Calculated properties

* lutetium scandium oxide Lu3ScO6 (R-3): SevenNet-0 (machine-learned potential) (remark: without LO-TO splitting) highest zone-center phonon frequency 629 cm-1
* tantalum titanium silicide Ta5TiSi8 (Amm2): PET-OMAD-S (machine-learned potential) (remark: without LO-TO splitting) highest zone-center phonon frequency 350 cm-1
* lithium copper sulfide LiCu4S4 (P-3m1): PET-OMat-S (machine-learned potential) (remark: without LO-TO splitting) highest zone-center phonon frequency 433 cm-1
* intermetallic Ca2LiAuIn4 (Amm2): PET-OMat-S (machine-learned potential) (remark: without LO-TO splitting) highest zone-center phonon frequency 354 cm-1
* PbGeBr4 (C2/m): LDA (remark: without LO-TO splitting) highest zone-center phonon frequency 173 cm-1
* Pr2HfN2S2 (I4/mmm): MACE-MPA-0 (machine-learned potential) (remark: without LO-TO splitting) highest zone-center phonon frequency 542 cm-1
* BiSeI (bismuth selenide iodide) (P2_1/m): SevenNet-0+D3(BJ) (machine-learned potential) (remark: doubtful: it relaxed to a cell whose proportions differ from the given one's by over 8%; without LO-TO splitting) highest zone-center phonon frequency 154 cm-1; vs expt.: BiSeI (Pnma): highest zone-centre phonon 181 cm⁻¹ (film, Raman)
* intermetallic Nb3Ru4Sn (R-3m): PET-MAD-S 1.6 (machine-learned potential) (remark: without LO-TO splitting) highest zone-center phonon frequency 200 cm-1
* CsInCuSe2 (Cmme): MACE-MPA-0 (machine-learned potential) (remark: doubtful: it relaxed to a cell whose proportions differ from the given one's by over 8%; without LO-TO splitting) highest zone-center phonon frequency 160 cm-1
* CdHgSSe (P3m1): Stillinger-Weber (force field) (remark: without LO-TO splitting) highest zone-center phonon frequency 357 cm-1
* Mg2YSbO6 (R3): GGA-PBEsol (remark: without LO-TO splitting) highest zone-center phonon frequency 683 cm-1
* intermetallic Ru4NiCu3Al8 (Amm2): PET-OMat-S (machine-learned potential) (remark: without LO-TO splitting) highest zone-center phonon frequency 393 cm-1
* C12H16ZnN2S8 (C2/m): rVV10 (remark: without LO-TO splitting) highest zone-center phonon frequency 3115 cm-1
* calcium tin sulfide CaSn2S3 (P-3m1): HISS (remark: without LO-TO splitting) highest zone-center phonon frequency 270 cm-1
* Li2CdSiSe4 (I-42m): GGA-PBEsol (remark: without LO-TO splitting) highest zone-center phonon frequency 437 cm-1
* indium gallium arsenide InGaAs2 (P3m1): vdW-DF2 (remark: without LO-TO splitting) highest zone-center phonon frequency 209 cm-1
* V2ReS6 (Cm): rVV10 (remark: without LO-TO splitting) highest zone-center phonon frequency 419 cm-1
* rubidium thallium hydride Rb4TlH5 (R-3m): SevenNet-0 (machine-learned potential) (remark: without LO-TO splitting) highest zone-center phonon frequency 541 cm-1
* barium platinum silicide BaPtSi3 (I4mm), (001) plane strained biaxially by -4.5%: r²SCAN (remark: without LO-TO splitting) highest zone-center phonon frequency 362 cm-1
* PbCd4Se2Te3 (I-4m2): PET-OMat-S (machine-learned potential) (remark: without LO-TO splitting) highest zone-center phonon frequency 165 cm-1
* barium palladium germanide BaPd3Ge (Imma): GGA-PBEsol (remark: without LO-TO splitting) highest zone-center phonon frequency 283 cm-1
* UH2O4 (Cmce): GGA-PBEsol (remark: without LO-TO splitting) highest zone-center phonon frequency 3211 cm-1
* tungsten aluminum nitride W3AlN4 (Fmm2): SevenNet-l3i5 (machine-learned potential) (remark: without LO-TO splitting) highest zone-center phonon frequency 529 cm-1
* Sc4AsTe4 (I4/m): MACE-MPA-0 (machine-learned potential) (remark: without LO-TO splitting) highest zone-center phonon frequency 209 cm-1